Q: What does PBEsol give for HfPbGe2O8 (Pmmm) (remark: without LO-TO splitting)?
A: The maximum zone-center phonon frequency (no LO-TO splitting) is 756 cm^-1.

Q: What does HSE06+D3(BJ) give for gamma-InSe (R3m)?
A: The calculated band gap Eg is 1.15 eV.
Experimentally, it has a band gap of 1.26 eV (γ, single crystal, 300 K, direct).

Task: estimate the G0W0+BSE result for Na3HF2 (Immm) (-1.6% uniaxial deformation along [001]).
Answer: Eb^exc of the direct-exciton ground state 1.993 eV, energy of the first bright exciton 7.442 eV and refractive index at 589 nm including excitonic effects 1.467

Q: What does HSE06 give for PbSnSeS (C2/m) (remark: doubtful: the gap is so narrow that the bands may be inverted)?
A: The hole effective mass (harmonic mean over directions) is 0.077 m₀.

Task: estimate the r2SCAN+D4 result for Al2In2N2PAs (Pmm2).
Answer: mean density of states in a window of roughly ±0.2 eV centred on EF 0.144 states/eV per atom

Task: estimate the vdW-DF2 result for WCu3 (P63/mmc).
Answer: mean density of states in a window of roughly ±0.2 eV centred on EF 0.659 states/eV per atom

Task: estimate the r²SCAN result for Mn3Pt (P6_3/mmc).
Answer: calculated band gap Eg 0.00 eV
In the lab, Mn3Pt (cubic L1_2, Pm-3m) shows a band gap of 0 eV (metallic, no gap).

Task: estimate the optB88-vdW result for Rh3Co2 (I4/mmm).
Answer: mean density of states in a window of roughly ±0.4 eV centred on EF 1.555 states/eV per atom, spin polarization near EF -2.90 % and highest spin moment of any atom 1.281 μ_B

Task: estimate the HSE06 result for ordered Si0.5Ge0.5 (P2_1) (uniaxially strained by -3% along [100], zero transverse strain).
Answer: calculated direct band gap 1.383 eV

Task: estimate the PBEsol result for SrMoF6 (I4/m) (-2% uniaxial deformation along [110]).
Answer: mean density of states in a window of roughly ±0.2 eV centred on EF 0.969 states/eV per atom, spin polarization near EF 100 % and highest spin moment of any atom 1.230 μ_B

Task: estimate the r²SCAN result for Ir2SnPb3 (Pn-3m) (+1.5% shear strain between [001] and [110]).
Answer: E(ε) − E(0) 0.116 meV/atom and shear stress 0.213 GPa

Task: estimate the r²SCAN result for LaHfSbO6 (P312).
Answer: wavenumber of the lowest-lying optical phonon at the Brillouin zone centre (negative if imaginary) 98.34 cm^-1, average κL at 300 K 6.147 W/mK, phonon thermal conductivity perpendicular to the c-axis at 300 K 6.737 W/mK, lattice thermal conductivity κL along c at 300 K 4.967 W/mK and lattice thermal conductivity (κxx + κyy + κzz)/3 at 300 K with one isotope per element 6.160 W/mK